Simulation summary

Task: estimate the PET-MAD-S 1.6 (machine-learned potential) result for α-bismuth trifluoride.
Answer: cell volume per atom 11.6 Å³ per atom
In experiments on it, the volume is 12.10 Å³/atom (295 K, diffraction).

Q: What does LDA give for monoclinic ordered Hg0.375Zn0.625Se (space group Pm, #6) (+1% biaxial strain in the (001) plane)?
A: The cell volume per atom is 24.3 Å³ per atom.

Task: estimate the PET-OMat-S (machine-learned potential) result for cubic CoCs2CuF6 (space group Fm-3m, #225) (remark: without LO-TO splitting).
Answer: highest Γ-point phonon frequency 330 1/cm

Task: estimate the MACE-MPA-0 (machine-learned potential) result for cubic Ba2GaO6Os (space group Fm-3m, #225) (remark: not the ground state).
Answer: cell volume per atom 13.4 Å³ per atom

Q: What does PBEsol give for cubic perovskite lead hafnate (started as Pmmm)?
A: The cell volume per atom is 13.9 Å³ per atom.
As measured, PbHfO3 (Pbam) has a volume of 14.12 Å³/atom (diffraction).

Q: What does r2SCAN give for monoclinic sodium iron double tungstate (space group P2/c, #13)?
A: The magnetic moment per atom is 0.00 Bohr magnetons per atom.

Q: What does LDA give for a two-dimensional crystal of S5TeW3 (+1.5% biaxial strain in its plane) (remark: doubtful)?
A: The electron affinity χ is 3.53 eV.

Q: What does PBE give for trigonal Al2NP (space group P3m1, #156)?
A: The Hill-averaged shear modulus GH is 56.12 GPa, the isotropic Young's modulus in the Voigt–Reuss–Hill (VRH) scheme is 144.1 GPa, the C11 is 177.9 GPa, the C12 is 77.36 GPa, the C13 is 62.47 GPa and the C33 is 245.8 GPa.

Q: What does r2SCAN give for tetragonal AsIn3P2 (space group I-4m2, #119) (+0.8% biaxial strain in the (100) plane)?
A: The effective mass of electrons is 0.05 m_e.

Q: What does HSEsol give for tetragonal Cd5S2Se2Te (space group I-4m2, #119)?
A: The calculated smallest direct gap is 1.300 eV.

Task: estimate the PBEsol result for Ba2CuTe3 (space group P-6) (at 4 GPa).
Answer: cell volume per atom 40.5 Å³ per atom

Q: What does r2SCAN give for monoclinic La4O9Y2 (space group C2/m, #12) (at 15 GPa) (remark: doubtful)?
A: The orientationally averaged effective hole mass (harmonic average) is 1.512 m_e.

Q: What does MACE-MPA-0+D3(BJ) (machine-learned potential) give for rhombohedral tungsten disulfide?
A: The cell volume per atom is 17.7 Å³ per atom.
Experimentally, it has a volume of 17.74 Å³/atom (diffraction).

Task: estimate the PBEsol result for monoclinic Ba3CdF8 (space group Pm, #6) (+2.4% uniaxial strain along [100], other dimensions held).
Answer: elastic strain energy 1.789 meV per atom and uniaxial stress σ (positive in tension) 1.924 GPa

Task: estimate the PBEsol result for a two-dimensional crystal of CdS3Sn (+0.75% biaxial strain in its plane) (remark: doubtful).
Answer: WF 6.58 eV

Q: What does HSE06@PBE give for trigonal Al2Ga6Se7Te (space group P3m1, #156) (at 4 GPa)?
A: The calculated smallest direct gap is 1.521 eV.

Task: estimate the B3LYP result for zinc-blende cadmium telluride (-0.5% biaxial strain in the (110) plane).
Answer: calculated smallest direct gap 1.902 eV
Experiment gives unstrained CdTe (F-43m) a band gap of 1.45 eV (bulk).

Task: estimate the r2SCAN+rVV10 result for rhombohedral ordered Sn2.5Si0.5Pb2 (space group R3m, #160).
Answer: electronic DOS in a window of about ±0.2 eV centered on the Fermi energy 0.203 states/eV per atom

Q: What does PBEsol give for tetragonal ordered In0.25Ga0.75Sb (space group P-4m2, #115)?
A: The ρ is 5.596 g cm⁻³, the mean nearest-neighbour (NN) spacing is 2.677 angstrom, the a is 4.398 angstrom, the lattice parameter c is 12.44 angstrom and the mean bond length between the Sb site and its 4 nearest neighbours is 2.695 angstrom.

Q: What does PBE give for tetragonal CoMn2Pd (space group P4/mmm, #123)?
A: The a is 2.969 angstrom, the lattice parameter c is 6.119 angstrom, the ρ is 8.473 g cm⁻³ and the mean nearest-neighbour (NN) spacing is 2.559 angstrom.

Task: estimate the MACE-MPA-0 (machine-learned potential) result for cubic Ba2O6PbZr (space group Fm-3m, #225) (remark: without LO-TO splitting).
Answer: highest Γ-point phonon frequency 712 1/cm

Q: What does MACE-MPA-0 (machine-learned potential) give for trigonal CCr2 (space group P-3m1, #164)?
A: The cell volume per atom is 9.7 Å³ per atom.

Q: What does PBEsol give for AuCuIn2O4 (space group C2/m) (-2.4% uniaxial strain along [100], other dimensions held)?
A: The calculated smallest direct gap is 0.527 eV.

Task: estimate the PET-MAD-S 1.6 (machine-learned potential) result for trigonal Al2C2Hf3Ti (space group P3m1, #156) (-1.5% biaxial strain in the (10-10) plane).
Answer: cell volume per atom 15.4 Å³ per atom

Q: What does PET-OMat-S (machine-learned potential) give for a two-dimensional crystal of lead selenite (-1.5% biaxial strain in its plane)?
A: The elastic strain energy is 1.403 meV per atom and the avg. in-plane σ2D (tension > 0) is -0.364 N/m.

Q: What does PBEsol give for orthorhombic Fe2NiPt (space group Pmmm, #47)?
A: The cell volume per atom is 12.1 Å³ per atom.

Task: estimate the PBE result for cubic iron (space group Fm-3m, #225) (+4.5% biaxial strain in the (110) plane).
Answer: magnetic moment per atom 2.60 Bohr magnetons per atom
Experiment gives unstrained Fe (Im-3m) a saturation moment per atom of 2.22 μB (ground state).

Q: What does HSE03 give for 4H-ZnS (space group P63mc) (+0.8% biaxial strain in the (0001) plane)?
A: The calculated band-gap energy is 3.23 eV.
Experimentally, unstrained ZnS (4H, P63mc) has a band gap of 3.85 eV.

Q: What does optB88-vdW give for CdHgSSe (space group P3m1) (-2% biaxial strain in the (0001) plane)?
A: The wavenumber of the lowest-lying optical phonon at the Brillouin zone centre (negative if imaginary) is 21.60 1/cm.

Q: What does PBE give for tetragonal Al2NiRh (space group P4/mmm, #123) (+1.2% uniaxial strain along [001])?
A: The average lateral strain is -0.447 %.

Task: estimate the mBJ result for orthorhombic ordered Sn0.5Si0.5O2 (space group C2221, #20).
Answer: effective mass of electrons 0.82 m_e

Task: estimate the PBEsol result for B2 AlNi (space group Pm-3m).
Answer: bulk modulus B 174 GPa
In the lab, it shows a bulk modulus of 166 GPa.